First-principles data

Crystal; Symmetry; System; Theory; Remark; Result; lab value
diamond cubic Si; Fd-3m; neutral Si interstitial, 32-atom cell; PBEsol; -; "theoretical widest gap near the Fermi level 0.430 eV; theoretical gap between filled and empty levels 0.000 eV"; undoped Si (cubic, Fd-3m): band gap 1.12 eV (298 K)
CdSbSe₃; C2/m, no. 12; -; PBE+D3(BJ); -; theoretical band gap 0.4 eV; -
HgP₄; P2₁/c, no. 14; neutral P-on-Hg antisite defect (P_Hg), supercell of 40 atoms; HSEsol; doubtful; theoretical widest gap near the Fermi level 0.643 eV; -
In₂GaAsSb₂; Pmn2₁, no. 31; neutral In-on-Ga antisite defect (In_Ga), supercell of 24 atoms; PBEsol; -; "mean outward shift of the defect site's first shell of neighbours 0.129 Å; largest shift of a host atom 0.135 Å"; -
TiWO₅; Pmn2₁, no. 31; (100)-oriented surface, slab thickness = 7.6 Å; PET-OMat-S (machine-learned potential); -; surface energy 0.5 J/m2; -
HfSn₂N₄; P2₁/m, no. 11; -; PBEsol; -; electron effective mass 0.29 m_e; -
Na₂PdC₂; P3̄m1, no. 164; (112̄0)-oriented surface, slab thickness = 4.5 Å; HSE06@PBE; -; theoretical band gap 2.1 eV; bulk Na2PdC2 (P-3m1): smallest direct gap 2.09 eV (powder, diffuse reflectance)
Pd6Ge2Si; P-6; Ga substituting for Ge (3-fold site), 16.7% Ga; PBEsol; -; density of states within about 0.4 eV of the Fermi level 0.253 states/eV per atom; -
BiSbTe₂Se; -; two-dimensional crystal; SevenNet-l3i5 (machine-learned potential); -; energy of mixing from Bi2Te2Se and Sb2Te2Se as such sheets 0.190 meV/atom; -
Ti2CN; Cmmm; (010) surface, 10.6 Å film; r2SCAN; -; "mean distance to the nearest neighbour 2.072 Å; distance between the film's outermost nuclei 8.650 Å; shortest distance between two atoms 1.992 Å"; -
S; Pm-3m; (11-20) surface, 8.9 Å film; PBEsol+D3(BJ); -; work function 5.1 eV; S (Fddd): work function 5.4 eV
TiO2; P3121; (10-11) surface, 3.9 Å film; PBEsol; -; theoretical band gap 2.6 eV; bulk TiO2 (anatase, I41/amd): band gap 3.2 eV (bulk value)
TaW₃Mo; Fmm2, no. 42; (010)-oriented surface, slab thickness = 9.0 Å; PBEsol; -; work function 4.8 eV; -
ZnTe; -; (10-10) film, about 11 Å thick, with O for the outermost Te; PBE; -; "mean distance to the nearest neighbour 2.341 Å; height between the outermost atoms 6.956 Å; distance from a replaced site to the nearest atom of the rest of the film 1.879 Å"; -
niobium iron antimonide; F4̄3m, no. 216; (110)-oriented surface, slab thickness = 8.4 Å; r2SCAN; doubtful: it includes the strain energy of another functional's geometry; surface energy 2.1 J/m2; -
PbSnTe2; P-1; neutral Pb vacancy, 32-atom cell; r2SCAN; -; "theoretical widest gap near the Fermi level 0.679 eV; theoretical gap between filled and empty levels 0.000 eV"; -